Calculated properties

According to r2SCAN+D4, ilmenite-type CoTiO3 (remark: the highest of several in any direction; with HSE06's ε∞) has a LO phonon frequency at Γ of 781 cm⁻¹. In experiments on VB2 (P6/mmm), the volume is 7.82 Å³/atom (diffraction). At the AM05 level, hexagonal VB2 shows an atomic volume of 7.6 Å^3/atom. According to PBE0, antiferroelectric orthorhombic PbHfO3 has an aggregate shear modulus of 78.0 GPa, a polycrystalline elastic modulus E of 195 GPa, a ν (polycrystalline) of 0.248, a C11 of 190 GPa, a C12 of 79.3 GPa and a C13 of 59.8 GPa. When CsBi4Te6 (C2/m) is measured, the band gap is 0.1 eV (approximate value). At the G0W0@r2SCAN level, CsBi4Te6 (C2/m) (structure relaxed with r2SCAN+rVV10) shows a calculated smallest direct gap of 0.79 eV. At the LDA level, Pb2NbO2(SeO3)2Cl (P2_1) shows a lattice parameter a of 8.310 angstrom, a b-axis lattice constant of 5.345 angstrom, a unit-cell parameter c of 10.514 angstrom and a unit-cell angle β of 111.27 °. In experiments on CoFe2O4 (inverse spinel, Fd-3m), the bulk modulus is 179.4 GPa (298 K, reciprocal of measured compressibility). At the rev-vdW-DF2 level, CoFe2O4 (Imma) shows a bulk modulus B of 177 GPa. At the r2SCAN+rVV10 level, SrMn2As2 (P-3m1) (remark: in its own antiferromagnetic order) shows a magnetization M of 0.00 Bohr magnetons per atom. According to HSE06, C15 LuRh2 (Fd-3m) has a magnetization M of 0.00 Bohr magnetons per atom. When Mg2Si (Fm-3m) is measured, the C44 is 46.4 GPa (single crystal, 298 K, adiabatic). According to PBE0, Mg2Si (Fm-3m) has a C33 of 128 GPa, a C44 of 49.7 GPa and a C66 of 49.7 GPa. Experimentally, CoSi2 (Fm-3m) has a formation enthalpy of -24.6 kcal/mol (298 K). At the rVV10 level, fluorite-type CoSi2 shows a ΔHf of -0.34 eV/atom. Experiment gives Er (P63/mmc) a C33 of 85.5 GPa (hcp, single crystal, 298 K) and a C44 of 27.4 GPa (hexagonal, single crystal, 298 K). At the OFR2 level, Er (P6_3/mmc) shows a C33 of 92.9 GPa, a C44 of 30.4 GPa and a C66 of 31.4 GPa. At the vdW-DF2 level, tetragonal CsPb2Br5 shows a C33 of 17.7 GPa, a C44 of 8.0 GPa and a C66 of 13.8 GPa. At the SCAN level, LiN3 (C2/m) shows a C33 of 156 GPa and a C66 of 22.2 GPa. When SmFeO3 (Pnma) is measured, the optical gap is 2.06 eV. According to PBE0, orthorhombic perovskite SmFeO3 (remark: 4f levels left out) has a calculated smallest direct gap of 4.38 eV. At the G0W0@r2SCAN with spin-orbit coupling level, rock-salt CrN (Fm-3m) (on the r2SCAN structure) shows a calculated electronic band gap of 0.72 eV. Experimentally, TiC (Fm-3m) has a formation enthalpy of -184.5 kJ/mol (298 K). At the SCAN level, rock-salt TiC shows a ΔHf of -0.97 eV/atom.